First-principles data

In the lab, VMoO5 (P4/n) shows an optical gap of 0.9 eV (direct allowed extrapolation, lower of two edges, photoacoustic spectroscopy). optB88-vdW gives VMoO5 (P4/n) a calculated lowest direct bandgap of 0.64 eV.

When CaCl2 (Pnnm) is measured, the band gap is 10.5 eV (single crystal, XPS and quantum yield). B3LYP predicts that hydrophilite (CaCl2) has a calculated lowest direct bandgap of 7.05 eV.

In the lab, CuSCN (rhombohedral beta-CuSCN, R3m) shows a smallest direct gap of 3.84 eV (film, UV-vis absorption). DD-r2SCANH with spin-orbit coupling gives α-CuSCN (with r2SCAN cell and atomic positions) a calculated lowest direct bandgap of 4.31 eV.

Experimentally, PbBr2 (Pnma) has an optical gap of 3.93 eV (8 K, two-photon excitation spectroscopy). r2SCANh predicts that cotunnite-type PbBr2 has a calculated lowest direct bandgap of 4.25 eV.

LC-ωPBE gives monoclinic CuHg(SeO3)2 (P2_1/c, monoclinic) (with r2SCAN cell and atomic positions) a calculated lowest direct bandgap of 9.10 eV.

As measured, RbCuZrS3 (Cmcm) has a band gap of 1.44 eV (diffuse reflectance). r2SCANh gives orthorhombic RbCuZrS3 (Cmcm, orthorhombic) a calculated lowest direct bandgap of 1.46 eV.

B3LYP gives tetragonal scheelite BiVO4 (with r2SCAN cell and atomic positions) a calculated lowest direct bandgap of 3.73 eV.

Experiment gives BaCuSeF (P4/nmm) a band gap of 3.0 eV (optical measurement). HISS gives BaCuSeF (P4/nmm) (on the r2SCAN structure) a calculated lowest direct bandgap of 2.95 eV.

revTPSS predicts that orthorhombic Cs2SO4 has a calculated lowest direct bandgap of 5.50 eV.

HSE predicts that monoclinic Pb2Nb2O3(SeO3)4 (C2/c, monoclinic) has a calculated lowest direct bandgap of 4.04 eV.

In the lab, CsYCdSe3 (Cmcm) shows an optical gap of 2.54 eV (for light along the 11.1 Å axis, at an unstated temperature, by optical absorption, on a single crystal). r2SCANh predicts that CsYCdSe3 (Cmcm) (on the r2SCAN+rVV10 structure) has a calculated lowest direct bandgap of 3.28 eV.

As measured, AgTe (Pnma) has a band gap of 0.73 eV (orthorhombic). PBE0 predicts that empressite (AgTe) has a calculated lowest direct bandgap of 1.43 eV.

In experiments on CuNb3O8 (P21/c), the smallest direct gap is 1.45 eV (powder, optical absorption edge). PBE0 gives monoclinic CuNb3O8 (P2_1/c, monoclinic) a calculated lowest direct bandgap of 2.90 eV.

Experimentally, Zn3In2S6 (P3m1) has a band gap of 2.8 eV (optical absorption). PBE0 gives trigonal Zn3In2S6 (P3m1, trigonal) (r2SCAN+rVV10 optimized structure) a calculated lowest direct bandgap of 1.38 eV.

In experiments on HgCr2S4 (Fd-3m), the optical gap is 1.4 eV (optical absorption edge). BEEF-vdW gives spinel HgCr2S4 a calculated lowest direct bandgap of 0.31 eV.

Experiment gives BaSnS2 (P21/c) a band gap of 2.4 eV (monoclinic). HSE predicts that monoclinic BaSnS2 (P2_1/c, monoclinic) has a calculated lowest direct bandgap of 2.32 eV.

As measured, Cs3Bi2I6Cl3 (P-3m1) has an optical gap of 2.07 eV. HISS predicts that trigonal Cs3Bi2I6Cl3 (P-3m1, trigonal) (r2SCAN+rVV10 optimized structure) has a calculated lowest direct bandgap of 2.89 eV.

PBE0 gives orthorhombic HoCoO3 (remark: 4f levels left out) a calculated lowest direct bandgap of 4.02 eV.

In the lab, CdS (P63mc) shows a band gap of 2.4 eV (295 K). G0W0@HSE06 predicts that wurtzite CdS (P6_3mc, hexagonal) (r2SCAN+rVV10 optimized structure) has a calculated lowest direct bandgap of 2.75 eV.

vdW-DF-cx gives alpha-SrSiO3 a calculated lowest direct bandgap of 4.80 eV.

As measured, Cu3N (Pm-3m) has a smallest direct gap of 2.21 eV (film, deposited in pure N2 at 3.5 Pa, Tauc plot). PBE0 gives Cu3N (Pm-3m) (on the r2SCAN structure) a calculated lowest direct bandgap of 2.25 eV.

As measured, MgTi2O5 (Cmcm) has a band gap of 3.6 eV (298 K). HSE06 with spin-orbit coupling gives karrooite (MgTi2O5) (with r2SCAN cell and atomic positions) a calculated lowest direct bandgap of 4.54 eV.

In experiments on Cs2Hg3S4 (Ibam), the band gap is 2.81 eV (direct). HSE06 with spin-orbit coupling gives orthorhombic Cs2Hg3S4 (Ibam, orthorhombic) (r2SCAN+rVV10 optimized structure) a calculated lowest direct bandgap of 2.89 eV.

r2SCAN0 gives nine-layer rhombohedral BaRuO3 a calculated lowest direct bandgap of 2.13 eV.